DFT results

r²SCAN+U+rVV10 gives GdMnO3 (Pnma) a volume of 11.5 Å^3/atom. In experiments on it, the volume is 11.59 Å³/atom (diffraction).

r2SCAN gives CeCo3B2 (P6/mmm) a bulk modulus of 203 GPa.

r2SCAN predicts that a dilute Ge solute in W (Im-3m) has a solution energy of Ge on the W site of 1.19 eV, an E_sol(Ge_W) at the solubility limit of 1.19 eV, a misfit volume of substitutional germanium on the tungsten sublattice of -1.5 Å^3 and a solute–vacancy binding energy of Ge substituting for W of 0.62 eV.

r2SCAN predicts that zirconium dissolved at low concentration in Al2Ti5N3 (R-3m) has a zirconium heat of solution of -0.32 eV, an enthalpy of dissolution per Zr atom at saturation of 0.52 eV and a volume change per Zr solute atom of 5.6 Å^3.

a learned potential, on slabs that it relaxed and DFT didn't gives orthorhombic Ba2SiO4 (Pnma) a weighted surface energy ⟨γ⟩ from the Wulff construction (slabs optimised with an ML potential, not with DFT) of 0.91 J/m^2, a relative area of the predominant {hkl} family on the equilibrium crystal shape (ECS), from MLIP-optimized slabs without DFT reoptimization of 24 %, a flatness of the Wulff polyhedron based on surface slabs relaxed only with a machine-learned force field of 1.11, an equilibrium morphology elongation (slabs optimised with an ML potential, not with DFT) of 1.02 and a Wulff shape sphericity (MLIP-relaxed slabs, no DFT relaxation) of 0.947.

r2SCAN gives an interstitial Zn atom in NiRuS4 (P2_1/c) (remark: with the framework broken) a binding energy of a single interstitial Zn atom of -1.67 eV.

r2SCAN gives the (110) surface of MgCoSi2 (Cmcm) (remark: on (110), with the saddle 0.45 eV below the gas) a dissociative adsorption barrier of gas-phase H2O (r2SCAN) of 0.00 eV.

r²SCAN+rVV10 gives W2As3 (C2/m) a theoretical density of 11.38 g cm⁻³, a signed distance to the hull of all other phases (positive above) of -32 meV atom⁻¹, an atomization energy per atom of 5.31 eV/atom and a DOS(E_F) of 0.34 per eV per atom.

r2SCAN predicts that Y3Mg2CrS8 (R-3m) has a magnetic moment of 0.00 μ_B/atom.

r2SCAN gives Hf6FeAl2 (P-62m) a bulk modulus of 117 GPa.

PBEsol ΔSCF, scaled to measurement predicts that X2-yttrium orthosilicate (C2/c) has a predicted lowest Ce³⁺ 4f → 5d excitation energy of 3.43 eV.

HSE06 predicts that Bi7WAs8S24 (P1) has a computed E_g of 1.25 eV.

r2SCAN gives Zr2AlSi2(110) surface (Immm) a surface energy σ of 1.52 J/m^2.

r2SCAN predicts that Fe6Sn2Si (P-62m) (elements: metals) has a lowest antisite pair formation energy of 0.59 eV.

r2SCAN gives Sr7Al12ReO24Se2 (Cm) a largest site-resolved magnetic moment of 1.54 Bohr magnetons and a magnetisation μ_0M of 0.04 T.

r2SCAN gives La2IrPd3Ge4 (P-4m2) a theoretical density of 9.29 g cm⁻³, a signed distance to the hull of all other phases (positive above) of 42 meV atom⁻¹, an atomization energy per atom of 5.13 eV/atom and a DOS(E_F) of 0.58 per eV per atom.

r²SCAN+rVV10 gives Bi8S3 (R-3m) a magnetic moment of 0.00 μ_B/atom.

r2SCAN predicts that BaCu9Ga4 (I4/mcm) has a volume of 14.8 Å^3/atom.

r2SCAN predicts that Y2MgCu2(201) surface (P4/mbm) has a surface energy σ of 1.12 J/m^2.

r²SCAN+rVV10 predicts that PbGeS2(010) surface (P2_1/c) has a valence band maximum below the vacuum level of 4.90 eV.

r2SCAN gives a neutral O vacancy in Ruddlesden-Popper Sr3Fe2O6 (I4/mmm) a total magnetic moment difference (cell with one vacancy minus perfect cell) of 0.00 Bohr magnetons.

RPBE gives HfMoGe(210) surface (Pnma) an O adsorption energy (RPBE) of -1.79 eV, a C adsorption energy (RPBE) of 1.65 eV and a carbon adsorption energy minus oxygen adsorption energy calculated with the RPBE functional of 3.44 eV.

r²SCAN+rVV10 predicts that Ti3V2Ge3 (P6_3/mcm) has a theoretical density of 6.41 g cm⁻³, a signed distance to the hull of all other phases (positive above) of -29 meV atom⁻¹, an atomization energy per atom of 5.30 eV/atom and a DOS(E_F) of 0.43 per eV per atom.

r²SCAN+U gives KCrO2 (P63/mmc) a ΔH_f of -2.14 eV/atom.

r2SCAN predicts that Ba4MnRe2O12 (R-3m) has a ΔH_f of -2.56 eV/atom.

HSE06 with spin-orbit coupling predicts that InGa3As4 (P-43m) has an energy gap E_g from the HSE06 hybrid functional with spin–orbit interaction of 0.88 eV, a HSE06 valence-band split-off energy of 0.381 eV, a HSE06 spin splitting at the valence band maximum of 0.000 meV, a spin splitting at the bottom of the conduction band with the HSE06 hybrid functional of 0.000 meV, a linear-in-k spin-splitting parameter of the conduction band edge from HSE06 of 0.00 eV Å and a Rashba character of the spin texture around the conduction band minimum in HSE06 of 0.00 %. Experiment gives In0.25Ga0.75As (alloy, F-43m) a band gap of 1.18 eV (film, strained on GaAs, optical measurement).

r2SCAN predicts that ZrGaAl2 (I4/mmm) has a theoretical density of 5.12 g cm⁻³, a signed distance to the hull of all other phases (positive above) of 18 meV atom⁻¹, an atomization energy per atom of 4.45 eV/atom and a DOS(E_F) of 0.29 per eV per atom.

vdW-DF3-opt2 gives ScHO (R-3m) a ΔH_f of -2.33 eV/atom.

rev-vdW-DF2 gives HfGeTe4 (Cmc2_1) a ΔH_f of -0.45 eV/atom.

HSE06 gives La8Sc7CrO24 (P-1) a ΔH_f of -3.59 eV/atom.

DD-RSH-CAM gives beta-sodium aluminate a computed DD-RSH-CAM E_g(min. direct) − E_g(fundamental) of 0.06 eV.

r²SCAN+rVV10 gives HgCd3S4 (I-42m) a modulus of rigidity (G) of 15 GPa and a modulus of elasticity of 42 GPa.